DFT results

With DFT-PBEsol, we obtain for α-cristobalite germanium dioxide in P4$_1$2$_1$2, tetragonal a G$_{Hill}$ of 23.78 GPa, a VRH Young's modulus of 50.94 GPa, an elastic tensor component C$_{11}$ of 45.99 GPa, an elastic tensor component C$_{12}$ of 2.95 GPa and an elastic tensor component C$_{13}$ of 10.14 GPa. Experiment gives GeO2 (amorphous) a shear modulus of 18 GPa. Experiment gives GeO2 (amorphous, glass) a Young's modulus of 43.3 GPa.
With DFT-PBEsol, we obtain for baddeleyite (zirconia) (under an applied pressure of 6 GPa) a G$_{Hill}$ of 97.12 GPa, a VRH Young's modulus of 245.3 GPa, a Poisson's ratio (Voigt–Reuss–Hill average) of 0.263, a speed of sound (longitudinal, polycrystalline) of 7.033 km s⁻¹ and a v$_t$ (polycrystal) of 3.991 km s⁻¹. In experiments on ZrO2 (monoclinic, P21/c) at ambient pressure, the shear modulus is 96 GPa (polycrystal, 298 K), the Young's modulus is 250 GPa and the Poisson's ratio is 0.3 (ceramic). In experiments on ZrO2 (phase not stated) at ambient pressure, the longitudinal speed of sound is 7020 m/s (ceramic, sample density 5.70 g/cm3) and the transverse speed of sound is 3660 m/s (ceramic, sample density 5.70 g/cm3).
With DFT-PBEsol, we obtain for InBAs2 in P-4m2 a G$_{Hill}$ of 43.03 GPa, a VRH Young's modulus of 110.0 GPa, an elastic tensor component C$_{11}$ of 140.2 GPa, an elastic tensor component C$_{12}$ of 38.36 GPa, an elastic tensor component C$_{13}$ of 58.91 GPa and an elastic tensor component C$_{33}$ of 155.0 GPa.
Calculations on 4H-germanium with DFT-PBEsol yield a G$_{Hill}$ of 45.34 GPa, a VRH Young's modulus of 110.3 GPa, an elastic tensor component C$_{11}$ of 129.2 GPa, an elastic tensor component C$_{12}$ of 35.29 GPa, an elastic tensor component C$_{13}$ of 28.30 GPa and an elastic tensor component C$_{33}$ of 142.2 GPa. In the lab, Ge (Fd-3m) shows a shear modulus of 53 GPa and a Young's modulus of 131.6 GPa (isotropic aggregate from single-crystal elastic data).
With PBE+D3(BJ), we obtain for silicon carbide in Cmmm, orthorhombic a G$_{Hill}$ of 56.14 GPa, a VRH Young's modulus of 145.5 GPa, a Poisson's ratio (Voigt–Reuss–Hill average) of 0.296, a speed of sound (longitudinal, polycrystalline) of 9.133 km s⁻¹, a v$_t$ (polycrystal) of 4.918 km s⁻¹ and a Debye temperature (elastic) of 672.8 K. Experimentally, SiC (3C, F-43m) has a Debye temperature of 1200 K (300 K). Experimentally, SiC (mixed 4H and 6H, P63mc) has a Young's modulus of 437 GPa (ceramic, 1 wt% C added, 0.38 wt% O in powder, mainly 4H). Experimentally, SiC (phase not stated) has a shear modulus of 170 GPa (polycrystal, 298 K), a longitudinal speed of sound of 13.06 km/s and a transverse speed of sound of 7220 m/s (ceramic, sintered plate, average of nine points, ultrasonic pulse-echo). Experimentally, SiC (α, P63mc) has a Poisson's ratio of 0.16 (ceramic, 1% voids, 3.177 g/cm3).
Calculations on TaVN$_2$ in P$\bar{6}$m2, hexagonal with PET-OMAD-S (machine-learned potential) yield a G$_{Hill}$ of 215.4 GPa, a VRH Young's modulus of 525.1 GPa, an elastic tensor component C$_{11}$ of 577.1 GPa, an elastic tensor component C$_{12}$ of 159.4 GPa, an elastic tensor component C$_{13}$ of 148.7 GPa and an elastic tensor component C$_{33}$ of 749.8 GPa.
Calculations on gallium arsenide (-1.2% axial strain in the [110] direction) with DFT-PBEsol yield a G$_{Hill}$ of 43.21 GPa, a VRH Young's modulus of 108.0 GPa, a strain energy of 1.283 meV/atom, a uniaxial stress (+ tensile, − compressive) of -1.406 GPa and a Poisson's ratio (Voigt–Reuss–Hill average) of 0.250. When unstrained GaAs (F-43m) is measured, the shear modulus is 46.6 GPa and the Young's modulus is 116 GPa. When unstrained GaAs (sphalerite, F-43m) is measured, the Poisson's ratio is 0.29.
With DFT-PBEsol, we obtain for BeZnSeTe in P3m1 (-1.5% biaxial strain in the (0001) plane) a G$_{Hill}$ of 34.71 GPa, a VRH Young's modulus of 89.25 GPa, an elastic tensor component C$_{11}$ of 120.4 GPa, an elastic tensor component C$_{12}$ of 48.68 GPa and an elastic tensor component C$_{13}$ of 35.17 GPa.
Calculations on hcp yttrium with PET-OMat-S (machine-learned potential) yield a G$_{Hill}$ of 18.45 GPa, a VRH Young's modulus of 47.04 GPa, an elastic tensor component C$_{11}$ of 58.27 GPa, an elastic tensor component C$_{12}$ of 20.98 GPa, an elastic tensor component C$_{13}$ of 22.96 GPa and an elastic tensor component C$_{33}$ of 63.25 GPa. As measured, it has a shear modulus of 25.8 GPa (hcp), a Young's modulus of 63 GPa (polycrystal, 298 K), a C11 of 77.9 GPa, a C12 of 28.5 GPa (single crystal, 300 K), a C13 of 21 GPa (hcp, single crystal, 350 K) and a C33 of 78.7 GPa (α, hcp, single crystal, 300 K, adiabatic).
With DFT-PBEsol, we obtain for 3R-copper aluminum oxide a G$_{Hill}$ of 82.58 GPa, a VRH Young's modulus of 215.2 GPa, an elastic tensor component C$_{11}$ of 301.6 GPa, an elastic tensor component C$_{12}$ of 77.07 GPa, an elastic tensor component C$_{13}$ of 94.58 GPa and an elastic tensor component C$_{33}$ of 581.0 GPa.
Calculations on layered LiRhO$_2$ in R$\bar{3}$m, rhombohedral with DFT-PBEsol yield a G$_{Hill}$ of 51.55 GPa, a VRH Young's modulus of 136.8 GPa, an elastic tensor component C$_{11}$ of 261.3 GPa, an elastic tensor component C$_{12}$ of 122.6 GPa, an elastic tensor component C$_{13}$ of 76.71 GPa and an elastic tensor component C$_{33}$ of 163.7 GPa.
With PET-OMAD-S (machine-learned potential), we obtain for hcp Ag in P63/mmc a G$_{Hill}$ of 40.85 GPa, a VRH Young's modulus of 109.5 GPa, an elastic tensor component C$_{11}$ of 173.9 GPa, an elastic tensor component C$_{12}$ of 89.48 GPa, an elastic tensor component C$_{13}$ of 80.70 GPa and an elastic tensor component C$_{33}$ of 183.2 GPa. In experiments on Ag (Fm-3m), the shear modulus is 27 GPa (approximate). In experiments on Ag (fcc, Fm-3m), the Young's modulus is 76 GPa (293 K).
With DFT-PBEsol, we obtain for wurtzite zinc selenide a G$_{Hill}$ of 27.95 GPa, a VRH Young's modulus of 73.44 GPa, an elastic tensor component C$_{11}$ of 105.3 GPa, an elastic tensor component C$_{12}$ of 50.79 GPa and an elastic tensor component C$_{13}$ of 38.64 GPa. Experiment gives ZnSe (F-43m) a shear modulus of 29 GPa (polycrystal, 298 K) and a Young's modulus of 69 GPa.
Calculations on face-centered cubic lead with EAM (force field) yield a G$_{Hill}$ of 4.95 GPa, a VRH Young's modulus of 14.36 GPa, an elastic tensor component C$_{11}$ of 53.50 GPa, an elastic tensor component C$_{12}$ of 48.02 GPa, an elastic tensor component C$_{44}$ of 7.34 GPa and a Poisson's ratio (Voigt–Reuss–Hill average) of 0.452. As measured, it has a shear modulus of 5.4 GPa, a Young's modulus of 16 GPa (fcc, 298 K), a C11 of 46.6 GPa (single crystal, 293 K, ultrasonic), a C12 of 42.3 GPa (single crystal, 298 K, adiabatic), a C44 of 14.4 GPa (single crystal, 293 K, ultrasonic) and a Poisson's ratio of 0.45 (approximate).
With MACE-MPA-0 (machine-learned potential), we obtain for TaRu2Al in P4/mmm a G$_{Hill}$ of 132.0 GPa, a VRH Young's modulus of 340.2 GPa, an elastic tensor component C$_{11}$ of 448.9 GPa, an elastic tensor component C$_{12}$ of 174.1 GPa, an elastic tensor component C$_{13}$ of 168.5 GPa and an elastic tensor component C$_{33}$ of 495.9 GPa.
Calculations on rock salt tantalum carbide in Fm$\bar{3}$m, cubic (under an applied pressure of 2 GPa) with PET-OMAD-S (machine-learned potential) yield a G$_{Hill}$ of 158.4 GPa, a VRH Young's modulus of 407.2 GPa, an elastic tensor component C$_{11}$ of 682.0 GPa, an elastic tensor component C$_{12}$ of 132.7 GPa, an elastic tensor component C$_{44}$ of 107.8 GPa and a Poisson's ratio (Voigt–Reuss–Hill average) of 0.285. In experiments on TaC (B1, Fm-3m) at ambient pressure, the shear modulus is 220 GPa (300 K), the C11 is 550 GPa (single crystal, neutron data), the C12 is 150 GPa (single crystal, neutron data) and the C44 is 190 GPa (single crystal, neutron data). In experiments on TaC (Fm-3m) at ambient pressure, the Young's modulus is 560 GPa and the Poisson's ratio is 0.24 (298 K).
Calculations on Mg3ScB8 in P6/mmm with PET-OMAD-S (machine-learned potential) yield a G$_{Hill}$ of 137.4 GPa, a VRH Young's modulus of 321.6 GPa, an elastic tensor component C$_{11}$ of 444.8 GPa, an elastic tensor component C$_{12}$ of 66.71 GPa, an elastic tensor component C$_{13}$ of 32.04 GPa and an elastic tensor component C$_{33}$ of 330.8 GPa.
With EAM (force field), we obtain for dhcp gold a G$_{Hill}$ of 27.98 GPa, a VRH Young's modulus of 79.48 GPa, an elastic tensor component C$_{11}$ of 210.0 GPa, an elastic tensor component C$_{12}$ of 155.7 GPa, an elastic tensor component C$_{13}$ of 135.4 GPa and an elastic tensor component C$_{33}$ of 223.8 GPa. Experiment gives Au (Fm-3m) a shear modulus of 27 GPa and a Young's modulus of 81 GPa (hard).
With DFT-PBEsol, we obtain for GaBP$_2$ in P$\bar{4}$m2, tetragonal a G$_{Hill}$ of 83.64 GPa, a VRH Young's modulus of 202.7 GPa, an elastic tensor component C$_{11}$ of 234.8 GPa, an elastic tensor component C$_{12}$ of 34.52 GPa and an elastic tensor component C$_{13}$ of 72.52 GPa.
With PET-OMAD-S (machine-learned potential), we obtain for pyrite iron disulfide in Pa$\bar{3}$, cubic (under an applied pressure of 20 GPa) a G$_{Hill}$ of 160.3 GPa, a VRH Young's modulus of 398.8 GPa, an elastic tensor component C$_{11}$ of 556.9 GPa, an elastic tensor component C$_{12}$ of 110.3 GPa, an elastic tensor component C$_{44}$ of 128.1 GPa and a Poisson's ratio (Voigt–Reuss–Hill average) of 0.244. When FeS2 (Pa-3) at ambient pressure is measured, the C12 is 31 GPa (single crystal, ultrasonic). When FeS2 (pyrite, Pa-3) at ambient pressure is measured, the shear modulus is 132.5 GPa, the Young's modulus is 286.8 GPa (298 K, average value), the C11 is 361 GPa (single crystal, 298 K), the C44 is 105.2 GPa (single crystal, 298 K) and the Poisson's ratio is 0.15.
With PET-OMAD-S (machine-learned potential), we obtain for CuAu-type InGaP$_2$ a G$_{Hill}$ of 34.58 GPa, a VRH Young's modulus of 89.19 GPa, a highest phonon frequency at q = 0 for the cell used in the calculation of 334.4 cm^-1, a ΔE$_{mix}$ vs. F$\bar{4}$3m InP and F$\bar{4}$3m GaP of 21.75 meV/atom, a Poisson's ratio (Voigt–Reuss–Hill average) of 0.290 and a speed of sound (longitudinal, polycrystalline) of 5.087 km s⁻¹.
Calculations on TiNb2Ru3 in P4/mmm with MACE-MPA-0 (machine-learned potential) yield a G$_{Hill}$ of 65.03 GPa, a VRH Young's modulus of 177.1 GPa, an elastic tensor component C$_{11}$ of 340.4 GPa, an elastic tensor component C$_{12}$ of 126.5 GPa, an elastic tensor component C$_{13}$ of 165.8 GPa and an elastic tensor component C$_{33}$ of 322.0 GPa.
With PET-MAD-S 1.6 (machine-learned potential), we obtain for Ca$_4$SO$_3$ in Pm$\bar{3}$m, cubic a G$_{Hill}$ of 66.21 GPa, a VRH Young's modulus of 159.2 GPa, a highest phonon frequency at q = 0 for the cell used in the calculation of 454.9 cm^-1, a Poisson's ratio (Voigt–Reuss–Hill average) of 0.202, a speed of sound (longitudinal, polycrystalline) of 7.662 km s⁻¹ and a v$_t$ (polycrystal) of 4.681 km s⁻¹.
With DFT-PBEsol, we obtain for InAlN2 in R-3m (+2.25% shear strain between [1-100] and [0001]) a G$_{Hill}$ of 134.5 GPa, a VRH Young's modulus of 333.7 GPa, a strain energy of 1.991 meV/atom, a shear stress τ of 2.726 GPa and a Poisson's ratio (Voigt–Reuss–Hill average) of 0.241.
Calculations on W$_2$CSi in P$\bar{6}$m2, hexagonal with PET-MAD-S 1.6 (machine-learned potential) yield a G$_{Hill}$ of 146.8 GPa, a VRH Young's modulus of 374.6 GPa, an elastic tensor component C$_{11}$ of 430.6 GPa, an elastic tensor component C$_{12}$ of 154.8 GPa, an elastic tensor component C$_{13}$ of 224.5 GPa and an elastic tensor component C$_{33}$ of 443.9 GPa.
Calculations on magnesium germanium nitride in R3m, rhombohedral (-2.4% (0001) biaxial strain) with DFT-PBEsol yield a G$_{Hill}$ of 70.91 GPa, a VRH Young's modulus of 185.7 GPa, an elastic tensor component C$_{11}$ of 304.9 GPa, an elastic tensor component C$_{12}$ of 117.8 GPa and an elastic tensor component C$_{13}$ of 69.40 GPa.
Calculations on SrCd4 in I4/mmm with MACE-MPA-0 (machine-learned potential) yield a G$_{Hill}$ of 8.57 GPa, a VRH Young's modulus of 23.51 GPa, an elastic tensor component C$_{11}$ of 31.82 GPa, an elastic tensor component C$_{12}$ of 27.48 GPa, an elastic tensor component C$_{13}$ of 28.61 GPa and an elastic tensor component C$_{33}$ of 52.04 GPa.
Calculations on delafossite CuGaO2 in R-3m with DFT-PBEsol yield a G$_{Hill}$ of 61.75 GPa, a VRH Young's modulus of 164.9 GPa, an elastic tensor component C$_{11}$ of 243.2 GPa, an elastic tensor component C$_{12}$ of 87.00 GPa and an elastic tensor component C$_{13}$ of 107.1 GPa.
Calculations on Ga$_4$As$_3$N in P$\bar{4}$3m, cubic with DFT-PBEsol yield a G$_{Hill}$ of 43.82 GPa, a VRH Young's modulus of 112.0 GPa, a highest phonon frequency at q = 0 for the cell used in the calculation of 435.5 cm^-1, a ΔE$_{mix}$ vs. F$\bar{4}$3m GaAs and F$\bar{4}$3m GaN of 200.6 meV/atom, a Poisson's ratio (Voigt–Reuss–Hill average) of 0.278 and a Vickers hardness (empirical model) of 6.616 GPa.
With DFT-PBE, we obtain for rock salt tin telluride in Fm$\bar{3}$m, cubic a G$_{Hill}$ of 27.73 GPa, a VRH Young's modulus of 68.09 GPa, an elastic tensor component C$_{11}$ of 116.9 GPa, an elastic tensor component C$_{12}$ of 4.02 GPa, an elastic tensor component C$_{44}$ of 16.49 GPa and a highest phonon frequency at q = 0 for the cell used in the calculation of 71.85 cm^-1. Measurements on it find a shear modulus of 20.8 GPa (isotropic average of measured elastic constants), a Young's modulus of 51.2 GPa (ultrasonic pulse echo), a C11 of 112.5 GPa (298 K), a C12 of 7.5 GPa (298 K) and a C44 of 11.72 GPa (298 K).
Calculations on CaCrO4 in I41/amd with PET-OMAD-S (machine-learned potential) yield a G$_{Hill}$ of 31.31 GPa, a VRH Young's modulus of 82.46 GPa, an elastic tensor component C$_{11}$ of 138.1 GPa, an elastic tensor component C$_{12}$ of 23.93 GPa, an elastic tensor component C$_{13}$ of 45.46 GPa and an elastic tensor component C$_{33}$ of 181.6 GPa.
With PET-OMAD-S (machine-learned potential), we obtain for RhAl in P63/mmc a G$_{Hill}$ of 63.65 GPa, a VRH Young's modulus of 169.8 GPa, an elastic tensor component C$_{11}$ of 230.7 GPa, an elastic tensor component C$_{12}$ of 100.0 GPa, an elastic tensor component C$_{13}$ of 155.8 GPa and an elastic tensor component C$_{33}$ of 304.1 GPa.